First-principles data

HgPdF4 (space group I4/mcm) was studied in HSE06, where its theoretical least direct gap equals 2.32 eV.

Tl2Hg3Se4 (space group C2/c) was studied in r2SCAN, where its theoretical band gap equals 1.49 eV. Experiment gives it an optical gap of 1.57 eV (at an unstated temperature).

Within r2SCANh, CuAlPN3 (space group Cc) is found to have a formation energy of -0.75 eV per atom.

Within G0W0 with the Bethe-Salpeter equation (from r2SCAN), niobium oxyphosphate (NbO(PO4)) (space group C2) (remark: estimated for the indirect exciton, with the direct one at 4.55 eV) is found to have a theoretical optical gap by G0W0 and the Bethe-Salpeter equation of 4.31 eV.

Within r2SCAN+U, Sr2CrZrO6 (space group Fm-3m) is found to have a volume of 12.6 Å³ per atom.

Within DD-r2SCANH with spin-orbit coupling, Y2Th2O7 (space group R-3m) is found to have a theoretical band gap of 6.57 eV.

Hf6CoGa2 (space group P-62m) was studied in r2SCAN, where its shear modulus equals 67 GPa and its Young's modulus equals 171 GPa.

Within r2SCAN, URhAl (space group P-62m) is found to have a density of 10.77 g/cm³, a cohesive energy of 5.53 eV/atom and a states at Fermi level of 0.77 per eV per atom.

Within PBE, La2Co3 (space group P-3m1) is found to have a volume of 23.4 Å³ per atom. As measured, La2Co3 (Cmce) has a volume of 19.59 Å³/atom (diffraction).

Within HSEsol, Li2BeCl4 (space group I-42m) is found to have a theoretical least direct gap of 7.38 eV and a density of 1.73 g/cm³.

Within r2SCAN, MnCo3 (space group Fm-3m) is found to have a largest atomic moment of 3.36 μB, a magnetisation of 2.30 T, a size of the spin polarisation at Fermi level of 55 % and a lead of parallel spins over the best other order of 200 meV per magnetic atom. When Co0.75Mn0.25 (alloy, Fm-3m) is measured, the ordered moment is 0.6 μB (for Co, average moment) and the saturation moment per atom is 0.5 μB (magnetisation).

Within HSE06, Ca3VN3 (space group P63/m) is found to have a theoretical least direct gap of 2.05 eV.

Within r2SCAN, SrCaZn4N4 (space group P-3m1) is found to have a magnetic moment of 0.00 μB per atom.

CsFeVO4 (space group I-4) was studied in r2SCAN, where its volume equals 20.3 Å³ per atom.

Within r2SCAN+U, MnZrNb2O8 (space group P2) is found to have a lesser of the donor's d share of the valence edge and the acceptor's d share of the conduction edge of 52 %.

ilmenite-type ZnSiO3 (space group R-3) was studied in HSE06, where its theoretical band gap equals 5.94 eV.